DFT results

| formula | symmetry | case | theory | remark | result | expt. |
|---|---|---|---|---|---|---|
| K<sub>2</sub>ScH<sub>5</sub> | P4/mmm | - | BLYP | - | direction-averaged optical dielectric constant 2.734; long-wavelength index of refraction (isotropic average) 1.654; Δn (n<sub>e</sub> − n<sub>o</sub>) 0.125 | - |
| lithium chloride | P6<sub>3</sub>/mmc | - | r²SCAN | - | direction-averaged optical dielectric constant 2.483; long-wavelength index of refraction (isotropic average) 1.576; Δn (n<sub>e</sub> − n<sub>o</sub>) 0.049 | LiCl (Fm-3m): electronic permittivity 2.7 (table mostly at 300 K), refractive index 1.662 (at 589.3 nm, immersion method) |
| BaCaSiS<sub>4</sub> | P2<sub>1</sub>/m | - | GGA-PBEsol | - | direction-averaged optical dielectric constant 5.149; long-wavelength index of refraction (isotropic average) 2.269 | - |
| ordered LaSe<sub>1.5</sub>S<sub>0.5</sub> | Imm2 | - | GGA-PBEsol | doubtful | direction-averaged optical dielectric constant 7.449; long-wavelength index of refraction (isotropic average) 2.729 | - |
| LaBiSc2O6 | Imm2 | - | r²SCAN | - | direction-averaged optical dielectric constant 5.312; long-wavelength index of refraction (isotropic average) 2.305 | - |
| BaPH | R3m | - | GGA-PBEsol | doubtful | direction-averaged optical dielectric constant 7.452; long-wavelength index of refraction (isotropic average) 2.730 | - |
| TiGeO<sub>4</sub> | F-43m | - | GGA-PBEsol | - | direction-averaged optical dielectric constant 2.653; long-wavelength index of refraction (isotropic average) 1.629; Δn (n<sub>e</sub> − n<sub>o</sub>) 0.000 | - |
| Mg<sub>4</sub>S<sub>3</sub>O<sub>5</sub> | R3 | - | GGA-PBEsol | - | direction-averaged optical dielectric constant 4.786; long-wavelength index of refraction (isotropic average) 2.188; Δn (n<sub>e</sub> − n<sub>o</sub>) 0.000 | - |
| ordered BaAl<sub>0.5</sub>In<sub>1.5</sub>O<sub>4</sub> | P3 | - | GGA-PBEsol | - | direction-averaged optical dielectric constant 3.839; long-wavelength index of refraction (isotropic average) 1.959; Δn (n<sub>e</sub> − n<sub>o</sub>) -0.107 | - |
| Zn<sub>4</sub>O<sub>3</sub>S | I-42m | at 12 GPa | BLYP | doubtful | direction-averaged optical dielectric constant 5.144; long-wavelength index of refraction (isotropic average) 2.268 | - |
| ordered Ga<sub>0.8</sub>Al<sub>0.2</sub>As | Imm2 | - | GGA-PBEsol | doubtful | direction-averaged optical dielectric constant 12.90; orientation-averaged phonon thermal conductivity at 300 K 27.05 W/(m·K); isotropic average of the lattice thermal conductivity tensor at 300 K in the absence of isotopic disorder 27.40 W/(m·K); long-wavelength index of refraction (isotropic average) 3.592 | - |
| wurtzite-derived beryllium silicon nitride | - | at 2.5 GPa | r²SCAN+D3(BJ)-ATM | - | direction-averaged optical dielectric constant 4.264; long-wavelength index of refraction (isotropic average) 2.065 | - |
| ordered Sn<sub>0.25</sub>Ge<sub>0.75</sub>S<sub>2</sub> | C2 | - | GGA-PBEsol | - | direction-averaged optical dielectric constant 6.084; long-wavelength index of refraction (isotropic average) 2.467 | - |
| K<sub>2</sub>PbSnP<sub>2</sub> | P3m1 | - | GGA-PBEsol | doubtful | direction-averaged optical dielectric constant 9.878; long-wavelength index of refraction (isotropic average) 3.143 | - |
| K2CdSiTe4 | I-42m | +3.6% shear strain between [110] and [001] | GGA-PBEsol | doubtful | direction-averaged optical dielectric constant 7.377; long-wavelength index of refraction (isotropic average) 2.716 | - |
| ZnAlInO<sub>4</sub> | Imma | - | GGA-PBEsol | - | direction-averaged optical dielectric constant 4.126; long-wavelength index of refraction (isotropic average) 2.031 | - |
| AuPbAs | R3m | - | r²SCAN | doubtful | direction-averaged optical dielectric constant 14.43; long-wavelength index of refraction (isotropic average) 3.798 | - |
| CsRbAgSb | Ama2 | - | GGA-PBEsol | doubtful | direction-averaged optical dielectric constant 7.108; long-wavelength index of refraction (isotropic average) 2.666 | - |
| CsRbAuP | P21/m | - | GGA-PBEsol | doubtful | direction-averaged optical dielectric constant 7.166; long-wavelength index of refraction (isotropic average) 2.677 | - |
| NaScOsH6 | F-43m | on the lattice of NaLaOsH6 | HLE16 | - | direction-averaged optical dielectric constant 6.921; long-wavelength index of refraction (isotropic average) 2.631; Δn (n<sub>e</sub> − n<sub>o</sub>) 0.000 | - |
| ordered AgScS<sub>0.5</sub>Se<sub>1.5</sub> | C2 | - | GGA-PBEsol | - | direction-averaged optical dielectric constant 7.448; long-wavelength index of refraction (isotropic average) 2.729 | - |
| MgCd2O3 | Cc | - | r²SCAN | doubtful | direction-averaged optical dielectric constant 4.457; long-wavelength index of refraction (isotropic average) 2.111 | - |
| Cs2RbTlPd2S4 | Cm | - | GGA-PBEsol | doubtful | direction-averaged optical dielectric constant 7.443; long-wavelength index of refraction (isotropic average) 2.728 | - |
| ordered In<sub>0.5</sub>Ga<sub>0.5</sub>YN<sub>2</sub> | R3m | - | r²SCAN+D3(BJ) | doubtful | direction-averaged optical dielectric constant 6.849; long-wavelength index of refraction (isotropic average) 2.617 | - |
| chalcopyrite ZnSiSb<sub>2</sub> | - | - | r²SCAN | doubtful | direction-averaged optical dielectric constant 14.30; long-wavelength index of refraction (isotropic average) 3.782 | - |
| LaAuS<sub>3</sub> | P2<sub>1</sub>/m | - | r²SCAN | - | direction-averaged optical dielectric constant 7.915; long-wavelength index of refraction (isotropic average) 2.813 | - |
| Al4AsSb3 | Pmm2 | - | r²SCAN+D4 | doubtful | direction-averaged optical dielectric constant 9.813; long-wavelength index of refraction (isotropic average) 3.133 | - |
| Zn<sub>4</sub>InGaO<sub>7</sub> | P6<sub>3</sub>/mmc | +2% uniaxial strain along [1-100] | r²SCAN+D3(BJ)-ATM | - | direction-averaged optical dielectric constant 4.166; long-wavelength index of refraction (isotropic average) 2.041 | - |
| In2Te5 | I4/m | - | HLE16 | - | direction-averaged optical dielectric constant 9.738; long-wavelength index of refraction (isotropic average) 3.121 | - |
| ordered SrSe<sub>0.2</sub>S<sub>0.6</sub>Te<sub>0.2</sub> | Cm | - | r²SCAN+D4 | - | direction-averaged optical dielectric constant 4.595; long-wavelength index of refraction (isotropic average) 2.143 | - |
| ordered CuGa<sub>0.5</sub>Al<sub>0.5</sub>S<sub>2</sub> | I-4 | - | GGA-PBEsol | doubtful | direction-averaged optical dielectric constant 7.762; orientation-averaged phonon thermal conductivity at 300 K 10.55 W/(m·K); lattice thermal conductivity κ<sub>⊥</sub> (normal to c) at 300 K 10.36 W/(m·K); phonon thermal conductivity along the c-axis at 300 K 10.92 W/(m·K); isotropic average of the lattice thermal conductivity tensor at 300 K in the absence of isotopic disorder 10.61 W/(m·K); long-wavelength index of refraction (isotropic average) 2.786 | - |
| CsRb2InBr4 | P2/m | +3.6% uniaxial strain along [010], other dimensions held | GGA-PBEsol | - | direction-averaged optical dielectric constant 3.095; long-wavelength index of refraction (isotropic average) 1.759 | - |